## Ni4O5 in P-3m1
r²SCAN results
ΔEf: -1.0 eV atom⁻¹

## HfO(OH)Cl in P21/m
HSE06 results
ΔEf: -2.4 eV atom⁻¹

## CsBF4 in F-43m
GGA-PBE results
ΔEf: -3.0 eV atom⁻¹
measured: CsBF4 (Pnma): formation enthalpy = -1888 kJ/mol (298.15 K, National Bureau of Standards critical evaluation of thermochemical measurements)

## Mn2RhTiO6 in P1
r2SCAN+U results
ΔEf: -2.1 eV atom⁻¹

## NaNiCrF6 in R3
GGA-PBE results
ΔEf: -2.4 eV atom⁻¹

## Sc2CuAl3 in R-3m
r²SCAN results
ΔEf: -0.5 eV atom⁻¹

## LiMgMn3O12 in R3, spin polarisation off
GGA-PBE results
ΔEf: -1.5 eV atom⁻¹

## La2BrCl5 in Pm
r2SCAN+rVV10 results
ΔEf: -2.8 eV atom⁻¹

## Li2PdCl4 in C2/m
r2SCAN+rVV10 results
ΔEf: -1.5 eV atom⁻¹

## calomel (HgCl)
r2SCAN+D4 results
ΔEf: -0.7 eV atom⁻¹
measured: formation enthalpy = -265.22 kJ/mol for Hg2Cl2 (298 K)

## ScMnBi2 in P-6m2
r²SCAN results
ΔEf: -0.4 eV atom⁻¹

## Ba5Sb3 in I4/mcm
r²SCAN results
ΔEf: -1.2 eV atom⁻¹

## Er2TiRe2Si3 in Cmcm
GGA-PBEsol results
ΔEf: -0.6 eV atom⁻¹

## half-Heusler CrNiSb
GGA-PBE results
ΔEf: 0.0 eV atom⁻¹

## B2 NiAl
GGA-PBE results
ΔEf: -0.7 eV atom⁻¹
measured: formation enthalpy = -120 kJ/mol, or -0.61 eV/atom (B2)

## S3Cl in C2/m
r2SCAN+D4 results
ΔEf: 0.0 eV atom⁻¹